Calculated properties

| Compound | Space group | Case | Theory | Remark | Result | lab value |
|---|---|---|---|---|---|---|
| α-cristobalite GeO2 | P41212 | - | PET-OMAD-S+D3(BJ) (machine-learned potential) | - | average volume per atom 14 Å³ per atom | GeO2 (P42/mnm): volume 9.23 Å³/atom (diffraction) |
| Y4Rh3Pt | P4/mmm | point defect Al_Pt, 1 in 4 | OFR2 | - | N(E) within ~0.4 eV of EF 0.527 states/eV per atom | - |
| MgTiAuAg | F-43m | - | DFT (PBEsol) | - | formation energy per atom -0.3 eV atom⁻¹ | - |
| Fe4PdPt4 | I4/mmm | - | DFT (PBEsol) | - | average volume per atom 14 Å³ per atom | - |
| RbNaS | P4/nmm | (100) surface, 11.6 Å film | sX-LDA | - | calculated band gap 2.3 eV | - |
| BaNiGe | Pnma | (100)-oriented surface, 5.9 Å film | HSE06 hybrid DFT | doubtful: it includes the strain energy of another functional's geometry | surface energy 0.6 J/m2 | - |
| ZrTiSnS6 | R3 | sheet, 1 layer | HISS | - | electron affinity χ 5.8 eV | - |
| CuClI | P-1 | - | HSE06 hybrid DFT | doubtful: it includes the strain energy of another functional's geometry | formation energy per atom -0.4 eV atom⁻¹ | - |
| CoAgCu | C2/m | - | DFT (PBEsol) | - | average volume per atom 13 Å³ per atom | - |
| Ir | P63/mmc | (0001) surface, 11.1 Å film | DFT (PBEsol) | - | work function φ 5.7 eV | Ir (A1 (fcc), Fm-3m): work function 5.03 eV (thermionic emission) |
| Ca2BiO4 | Fd-3m | point defect V_Ca[0], 56-atom cell, from the pure elements | DFT-LDA | doubtful: it includes the strain energy of another functional's geometry | formation energy E_f 7.2 eV | - |
| CsPrCdSe3 | Cmcm | - | DFT (PBEsol) | - | average volume per atom 32 Å³ per atom | volume 32.43 Å³/atom (153 K, diffraction) |
| SrNiAl2 | R-3m | (11-20)-oriented surface, 8.3 Å film | r2SCAN meta-GGA | - | N(E) within ~0.2 eV of EF 0.648 states/eV per atom | - |
| LaBi2Sc3O9 | Cm | - | SevenNet-0+D3(BJ) (machine-learned potential) | - | average volume per atom 13 Å³ per atom | - |
| Ru3RhAl4 | P4/mmm | (110) surface, 8.4 Å film | DFT (PBEsol) | - | work function φ 4.8 eV | - |
| fcc Co | - | (111)-oriented surface, 10.0 Å film | DFT-LDA | - | net magnetization 1.6 μB/atom | - |
| ScZrGe | P4/nmm | (001)-oriented surface, 22.5 Å film | GAM | - | surface energy 0.8 J/m2 | - |
| RhGaSb | F-43m | (110)-oriented surface, 8.6 Å film | DFT (PBEsol) | - | N(E) within ~0.2 eV of EF 0.510 states/eV per atom | - |
| BaRuP | P4/nmm | (100) surface, 4.0 Å film | PBEsol+DMFT | - | max. long-lived d moment (PM state) 0.159 μ_B; max. d-shell μ_inst 1.426 μ_B; quasiparticle mass renormalisation 1.105 | - |
| BiSbSeTe2 | - | sheet | DFT (PBEsol) | - | calculated largest spacing between adjacent energy levels near the Fermi level 0.690 eV; calculated energy gap between occupied and unoccupied states 0.690 eV | - |
| Al7P2As5 | Cm | point defect V_Al[0] (site 5 of 7), 42-atom cell, from the pure elements | DFT-LDA | doubtful: it includes the strain energy of another functional's geometry | formation energy E_f 4.8 eV | - |
| ScNaV2O7 | C2 | - | HSE06 hybrid DFT | - | formation energy per atom -2.8 eV atom⁻¹ | - |
| Zr6IrCu5 | Cmmm | (010)-oriented surface, 6.8 Å film | r2SCAN meta-GGA | - | work function φ 3.7 eV | - |
| Fe3Co2Ni3 | P4mm | (110)-oriented surface, 5.2 Å film | r2SCAN meta-GGA | - | work function φ 4.5 eV | - |
| SrZn2Al6 | P4/mmm | Ca substituting for Sr, 1 in 4 | DFT (PBEsol) | doubtful | N(E) within ~0.4 eV of EF 0.410 states/eV per atom | - |
| B8 AlP | - | point defect Nb_Al, 1 in 24 | r²SCAN+SOC | - | N(E) within ~0.4 eV of EF 0.203 states/eV per atom | - |
| Sb8Se3 | C2/m | point defect S_Se (3-fold site), 1 in 9 | r²SCAN+rVV10 | - | N(E) within ~0.4 eV of EF 0.150 states/eV per atom | - |
| V3Cr5 | P4/mmm | (110)-oriented surface, 4.0 Å film | PET-OMat-S (machine-learned potential) | - | surface energy 3.0 J/m2 | - |
| GdCo9Si2 | I41/amd | - | r2SCAN meta-GGA | - | N(E) within ~0.4 eV of EF 0.985 states/eV per atom; spin polarization ratio near the Fermi energy -54.66 %; largest on-site spin moment 6.653 μ_B | - |
| In2PAs | Cm | - | HSE06 hybrid DFT | - | shortest nearest-neighbor distance 2.556 Å | - |
| Ba2MgBi2 | Cmc21 | - | DFT (PBEsol) | - | average volume per atom 39 Å³ per atom | - |
| Mg3ZnO4 | Cm | (010)-oriented surface, 4.9 Å film | HSE06 hybrid DFT | - | calculated band gap 4.0 eV | - |